Q: What does PBEsol+SOC give for NbCoO₃ (R3̄, no. 148)?
A: The net magnetic moment μ is 0.00 Bohr magnetons per atom.

Task: estimate the PET-OMAD-S+D3(BJ) (machine-learned potential) result for Ba₃As₂Sb (P6̄2m, no. 189).
Answer: compression modulus 36 GPa

Task: estimate the MS0 result for CrFe₂Ti (P4/mmm, no. 123) (remark: doubtful).
Answer: net magnetic moment μ 0.51 Bohr magnetons per atom

Task: estimate the MS2 result for IrCu (R-3m).
Answer: ΔEf 0.11 eV atom⁻¹

Task: estimate the DFT (PBEsol) result for Fe₂CaSiP (I4mm, no. 107).
Answer: compression modulus 121 GPa

Task: estimate the DFT (PBEsol) result for ZnNb₆Ta (Pm3̄, no. 200) (remark: without LO-TO splitting).
Answer: maximum zone-center phonon frequency (no LO-TO splitting) 264 cm^-1

Q: What does HSE06+D3 give for Al₂Mg₂S₃Te₂ (P3̄m1, no. 164) (at 1.5 GPa)?
A: The theoretical bandgap energy is 2.88 eV.

Task: estimate the r2SCAN meta-GGA result for Ba2Ag2AsBi (P-6m2).
Answer: ΔEf -0.84 eV atom⁻¹

Task: estimate the DFT (PBEsol) result for Rh5Zn (Cmmm).
Answer: minimum optical phonon frequency ω_min at the Γ point (imaginary modes negative) 136.0 cm^-1

Task: estimate the r2SCAN meta-GGA result for Mg4Cd2TeSe5 (P1) (+2% uniaxial strain along [001]).
Answer: volume 28.4 Å³ per atom

Q: What does HSE06 hybrid DFT give for Si₂SnGe (Cc, no. 9)?
A: The minimum optical phonon frequency ω_min at the Γ point (imaginary modes negative) is 79.75 cm^-1.

Q: What does r2SCAN meta-GGA give for Cs2NaInF6 (Fm-3m)?
A: The volume is 17.5 Å³ per atom.
Experimentally, it has a volume of 17.65 Å³/atom (diffraction).

Task: estimate the GAM result for LaScO₃ (lanthanum scandate) (P6₃/mmc, no. 194).
Answer: direction-averaged optical dielectric constant 4.429, mean long-wavelength refractive index 2.105 and birefringence n∥ − n⊥ relative to the optic axis 0.051
Experiment gives LaScO3 (Pnma) a refractive index of 2.15 (film, ellipsometry at 400 nm).

Task: estimate the DFT (PBEsol) result for Sn₄Cu₂Bi (R3̄m, no. 166).
Answer: compression modulus 68 GPa

Q: What does r2SCAN meta-GGA give for GaBiS₃ (P2₁/m, no. 11)?
A: The theoretical bandgap energy is 1.65 eV.

Task: estimate the r2SCAN meta-GGA result for Cs2BaSrCl6 (P4/m) (remark: doubtful).
Answer: harmonic mean of the directional hole effective masses 1.905 mₑ

Q: What does SOGGA11 give for KCu2VO4 (I-42m)?
A: The ΔEf is -1.09 eV atom⁻¹.

Q: What does DFT-LDA give for TiTa₂N₃ (Amm2, no. 38)?
A: The mean density of states in a window of roughly ±0.2 eV centred on EF is 0.498 states/eV per atom.

Task: estimate the r2SCAN+SOC result for Ta₃NbAsBi₃ (Cm, no. 8) (remark: doubtful: it includes the strain energy of another functional's geometry).
Answer: ΔEf 0.22 eV atom⁻¹

Q: What does DFT (PBEsol) give for HgRh₂Nb (I4/mmm, no. 139) (-2% biaxial strain in the (001) plane)?
A: The minimum optical phonon frequency ω_min at the Γ point (imaginary modes negative) is 101.3 cm^-1.

Task: estimate the N12 result for RuV₂Ti (F4̄3m, no. 216) (at 9 GPa).
Answer: volume 13.0 Å³ per atom

Q: What does r2SCAN+D3(BJ)+SOC give for Nb₃TaC₂Se₄ (Cm, no. 8) (remark: doubtful: it includes the strain energy of another functional's geometry)?
A: The ΔEf is -0.93 eV atom⁻¹.

Task: estimate the SevenNet-l3i5 (machine-learned potential) result for AlB₂P₂As (I4̄m2, no. 119) (+2% biaxial strain in the (001) plane, other dimensions held).
Answer: E_strain 10.34 meV per atom and mean in-plane stress σ∥ (positive = tensile) 5.265 GPa

Q: What does SevenNet-l3i5 (machine-learned potential) give for vacancy-ordered double perovskite RuCs₂Br₆?
A: The minimum optical phonon frequency ω_min at the Γ point (imaginary modes negative) is 34.46 cm^-1.

Q: What does DFT (PBEsol) give for In2AlBP4 (Amm2)?
A: The ΔEf is -0.12 eV atom⁻¹.

Q: What does PBEsol+SOC give for RuIr₄ (I4/m, no. 87)?
A: The mean density of states in a window of roughly ±0.4 eV centred on EF is 0.933 states/eV per atom.

Q: What does DFT (PBEsol) give for Mo₂Ti₂CN (Imm2, no. 44)?
A: The mean density of states in a window of roughly ±0.2 eV centred on EF is 0.741 states/eV per atom, the arithmetic mean of the Voigt and Reuss shear moduli is 100.8 GPa, the isotropic Young's modulus in the Voigt–Reuss–Hill (VRH) scheme is 261.4 GPa, the direction-averaged Drude plasma frequency is 4.080 eV, the bulk resistivity × MFP, directional mean is 10.05 10⁻¹⁶ Ω m² and the polycrystalline Poisson's ratio ν (Hill average) is 0.297.

Task: estimate the r2SCAN meta-GGA result for Ga₂Cu₂CaSr (P3̄m1, no. 164).
Answer: volume 22.0 Å³ per atom

Q: What does r2SCAN meta-GGA give for Sr2ThLi2Se5 (C2/m) (on the lattice of Sr2ThLi2S5) (remark: without LO-TO splitting)?
A: The maximum zone-center phonon frequency (no LO-TO splitting) is 465 cm^-1.

Q: What does r2SCAN meta-GGA give for Li2Sr2BrCl5 (P1) (on the lattice of Li2Ca2BrCl5)?
A: The minimum optical phonon frequency ω_min at the Γ point (imaginary modes negative) is 70.87 cm^-1.

Q: What does HSE06 hybrid DFT give for Ba2TiSnO6 (Amm2)?
A: The volume is 13.5 Å³ per atom.

Q: What does r2SCAN meta-GGA give for CuIr₂Sc₃ (Cmmm, no. 65)?
A: The volume is 16.7 Å³ per atom.